Calculated properties

1. RuAl in P213: LDA density of states within about 0.2 eV of the Fermi level 0.739 states/eV per atom, shear modulus (Hill average) 87.51 GPa, Young's modulus (Hill average) 231.2 GPa, elastic constant C11 310.7 GPa, elastic constant C12 167.2 GPa, elastic constant C44 99.96 GPa [experiment: RuAl (Pm-3m): shear modulus 106 GPa (polycrystal, experimental column of Table 8), Young's modulus 271 GPa (polycrystal, experimental column of Table 8)]
2. Br1 Nb1 Sb1 in P3m1: vdW-DF-cx density of states within about 0.2 eV of the Fermi level 0.693 states/eV per atom, mean Fermi velocity 3.513 10⁵ m/s
3. Si2 Ti1 Zr1 in Pmn21: PBE density of states within about 0.2 eV of the Fermi level 0.300 states/eV per atom
4. tetragonal tungsten monoboride, -3% biaxial strain in the (001) plane, other dimensions held: LDA density of states within about 0.2 eV of the Fermi level 0.279 states/eV per atom, mean in-plane stress, positive in tension -30.21 GPa
5. B1 Ga1 N1 Sb1 in P3m1, +5.4% shear strain between [11-20] and [1-100]: PBE density of states within about 0.2 eV of the Fermi level 0.137 states/eV per atom
6. Au1 Ga1 Li1 Pt1 in F-43m: PBE density of states within about 0.2 eV of the Fermi level 0.339 states/eV per atom, mean Fermi velocity 9.805 10⁵ m/s
7. Br3 Cl3 Ru2 in Amm2, +2.4% biaxial strain in the (001) plane: PBE density of states within about 0.2 eV of the Fermi level 0.848 states/eV per atom
8. HfZrC2 in R-3m, -1% biaxial strain in the (0001) plane: LDA density of states within about 0.2 eV of the Fermi level 0.151 states/eV per atom, mean Fermi velocity 5.711 10⁵ m/s, energy relative to the unstrained cell 4.459 meV/atom, mean in-plane stress, positive in tension -5.577 GPa
9. Hg2 Pt1 in P4/mmm, -3% uniaxial strain along [110]: r2SCAN density of states within about 0.2 eV of the Fermi level 0.324 states/eV per atom, energy relative to the unstrained cell 1.801 meV/atom, uniaxial stress, positive in tension -0.975 GPa
10. β-cobalt aluminide: r2SCAN density of states within about 0.2 eV of the Fermi level 0.379 states/eV per atom, spin polarisation near the Fermi level 56.64 %, largest spin moment on one atom 0.149 μB
11. TaRu in P4/mmm, +3.6% uniaxial strain along [100]: WC density of states within about 0.2 eV of the Fermi level 1.059 states/eV per atom, mean Fermi velocity 4.484 10⁵ m/s, energy relative to the unstrained cell 12.36 meV/atom, uniaxial stress, positive in tension 6.252 GPa
12. hcp silver in P63/mmc: r2SCAN density of states within about 0.2 eV of the Fermi level 0.268 states/eV per atom, mean Fermi velocity 14.08 10⁵ m/s
13. Al4 Cu1 Rh1 in Cmmm: r2SCAN density of states within about 0.2 eV of the Fermi level 0.365 states/eV per atom
14. TiAl3O6 in R3, +2.25% biaxial strain in the (0001) plane: r2SCAN density of states within about 0.2 eV of the Fermi level 0.428 states/eV per atom, spin polarisation near the Fermi level 100 %, largest spin moment on one atom 0.712 μB
15. Ba1 Ge2 Hf1 In1 in Cmmm: PW91 density of states within about 0.2 eV of the Fermi level 0.392 states/eV per atom
16. N4 Nb1 Ta2 Ti1 in P2/m, at 1.5 GPa: r2SCAN density of states within about 0.2 eV of the Fermi level 0.423 states/eV per atom
17. TaW4CN4 in P-6m2, +1% biaxial strain in the (0001) plane: r2SCAN (remark: doubtful: the k-mesh, or the interpolation on it, may be too coarse) density of states within about 0.2 eV of the Fermi level 0.380 states/eV per atom
18. Ag1 Al2 Co1 in P4/mmm: LDA density of states within about 0.2 eV of the Fermi level 0.568 states/eV per atom, mean Fermi velocity 4.237 10⁵ m/s, largest spin moment on one atom 0.001 μB
19. CoNiCu2 in Imm2, +3% uniaxial strain along [001]: revTPSS density of states within about 0.2 eV of the Fermi level 0.638 states/eV per atom, mean Fermi velocity 3.764 10⁵ m/s, spin polarisation near the Fermi level -45.67 %, largest spin moment on one atom 1.720 μB
20. Pt1 Ta1 Te4 in P2/m, at 6 GPa: PBE+D3(BJ) density of states within about 0.2 eV of the Fermi level 0.572 states/eV per atom
21. hcp Ru in P63/mmc: PBEsol density of states within about 0.2 eV of the Fermi level 0.790 states/eV per atom
22. CdPbSe2 in P4/mmm, at 4 GPa: PBE density of states within about 0.2 eV of the Fermi level 0.157 states/eV per atom, mean Fermi velocity 6.701 10⁵ m/s
23. Pb3 Si2 Sn3 in Pmm2, at 1 GPa: LDA density of states within about 0.2 eV of the Fermi level 0.184 states/eV per atom
24. rock-salt hafnium nitride in Fm-3m, at 20 GPa: LDA density of states within about 0.2 eV of the Fermi level 0.275 states/eV per atom, mean Fermi velocity 11.77 10⁵ m/s